First-principles data

Cu1 Si2 Zn1 in #31
functional: PBEsol
density: 5.253 g/cm³
mean distance to the nearest neighbour: 2.422 Å
lattice constant a: 3.555 Å
lattice constant b: 5.472 Å
lattice constant c: 6.015 Å
mean distance from the Zn site to its 10 nearest neighbours: 2.674 Å

Br1 Cl2 Na3 in #139, biaxially strained by +2% in the (110) plane
functional: PW91
energy relative to the unstrained cell: 2.643 meV/atom
mean in-plane stress, positive in tension: 0.849 GPa

Bi1 Li2 O6 V1 in #83
functional: PBEsol
remark: doubtful
density of states within about 0.2 eV of the Fermi level: 0.130 states/eV per atom

C5 Cr4 Ta1 in #166, AFM, alternating (11-20) planes
functional: PBEsol
remark: doubtful
net magnetic moment: 0.00 μB/atom

Mn3Fe3Sn2 in P-6m2
functional: LDA
volume: 12.8 Å³/atom

Cu3Au-type MnPt3, nonmagnetic calculation
functional: PBE
remark: doubtful: it includes the strain energy of another functional's geometry
energy relative to the ferromagnetic start: 1466 meV per Mn atom

Hf2 S8 Ti1 Zr1 in #111
functional: LDA
remark: without LO-TO splitting
highest zone-center phonon frequency: 391 cm-1

copper gallium disulfide in #156, biaxially strained by -2% in the (0001) plane
functional: PBEsol
density of states within about 0.2 eV of the Fermi level: 0.102 states/eV per atom
energy relative to the unstrained cell: 7.495 meV/atom
mean in-plane stress, positive in tension: -3.183 GPa

Al1 Ga1 N2 in #156, +1% uniaxial deformation along [1-100]
functional: AM05
hole mass (harmonic mean over directions): 0.597 m_e

CoS2 in Pa-3, at 3 GPa
functional: PBE
net magnetic moment: 0.26 μB/atom
observed: CoS2 (cubic pyrite, Pa-3) at ambient pressure: saturation moment per atom = 0.3 μB

O5 V1 W1 in #38, lattice fixed to that of IrWO5
functional: r²SCAN
density of states within about 0.2 eV of the Fermi level: 0.254 states/eV per atom
spin polarisation near the Fermi level: 89.32 %
largest spin moment on one atom: 0.988 μB

cesium thallium trichloride in #225, (001) plane strained biaxially by -3%, remaining dimensions unchanged
functional: PBEsol
remark: doubtful: the gap is so narrow that the bands may be inverted
hole mass (harmonic mean over directions): 0.454 m_e

CsCl-type MnZn
functional: PBE
remark: not the ground state
volume: 13.5 Å³/atom
observed: volume = 14.47 Å³/atom (diffraction)

Ga6 In1 Sb7 in #160
functional: PET-OMAD-S (machine-learned potential)
shear modulus (Hill average): 24.28 GPa
Young's modulus (Hill average): 62.00 GPa
elastic constant C11: 82.89 GPa
elastic constant C12: 29.82 GPa
elastic constant C13: 25.07 GPa
elastic constant C33: 91.30 GPa

Ni4 Pd3 Pt4 Si5 in #6, +0.75% [010]/[001] shear strain
functional: PET-OMat-S (machine-learned potential)
energy relative to the unstrained cell: 0.159 meV/atom
shear stress: 0.484 GPa

Be2 O1 Se6 Sn1, freestanding sheet
functional: HSE06@PBE
calculated smallest direct gap: 2.283 eV

Cr2 Cs6 O5 in #8
functional: PBE
net magnetic moment: 0.31 μB/atom

F10 Fe1 Mn3 in #14
functional: PBE+U
lattice constant a: 7.792 Å
lattice constant b: 6.323 Å
lattice constant c: 8.779 Å
β of the conventional cell: 115.9 °

Bi1 Mg1 in #187, biaxially strained by +1% in the (0001) plane
functional: PET-OMAD-S (machine-learned potential)
remark: without LO-TO splitting
highest zone-center phonon frequency: 206 cm-1

Al1 Bi1 Ga1 In1 Sb4 in #39
functional: PBEsol
formation energy: 0.06 eV/atom

SnZrO3 in P4mm
functional: SevenNet-l3i5 (machine-learned potential)
volume: 15.1 Å³/atom

Sr2RuSnO6 in P4/mcc
functional: PBEsol
formation energy: -2.08 eV/atom

Ga2 S3 Sb2 Se1 Te2, freestanding sheet
functional: GLLB-SC
remark: doubtful
mean electron effective mass: 0.80 m_e

Ba3 O4 Sn1, freestanding sheet
functional: HSE06@PBE
remark: doubtful
ionization energy: 4.17 eV

PtPd5Si3 in Amm2, +2.25% uniaxial strain along [001]
functional: r²SCAN
density of states within about 0.2 eV of the Fermi level: 0.194 states/eV per atom

Li2 Os1 Se6 Ta1 in #146
functional: LDA
density of states at the Fermi level: 0.727 states/eV per atom

Al6 Co1 Cu1 in #187
functional: PET-OMat-S (machine-learned potential)
remark: without LO-TO splitting
highest zone-center phonon frequency: 370 cm-1

strontium titanium oxide in #99, under an applied pressure of 6 GPa
functional: GW (G₀W₀@PBE)
calculated smallest direct gap: 3.745 eV
observed: SrTiO3 (cubic perovskite, Pm-3m) at ambient pressure: smallest direct gap = 3.77 eV (single crystal, 300 K, spectroscopic ellipsometry)

W2MoCrN4 in P-3m1, -3% uniaxial strain along [0001], other dimensions held
functional: r²SCAN
remark: doubtful
mean distance to the nearest neighbour: 2.102 Å
shortest distance from N to its first shell of neighbours: 2.060 Å
longest distance from N to its first shell of neighbours: 2.195 Å

MnP-type nickel monosilicide, +2.4% uniaxial deformation along [001]
functional: PW91
density of states within about 0.2 eV of the Fermi level: 0.309 states/eV per atom
energy relative to the unstrained cell: 2.704 meV/atom
uniaxial stress, positive in tension: 2.666 GPa

thallium tetrafluoroaluminate in #123, -1.5% uniaxial deformation along [001]
functional: PBEsol
lowest optical phonon at the zone centre (negative if imaginary): 21.40 cm⁻¹
mean electronic relative permittivity: 2.839

Ag2 Al2 Au3 Cu2 in #156, under an applied pressure of 6 GPa
functional: EAM (force field)
volume: 15.2 Å³/atom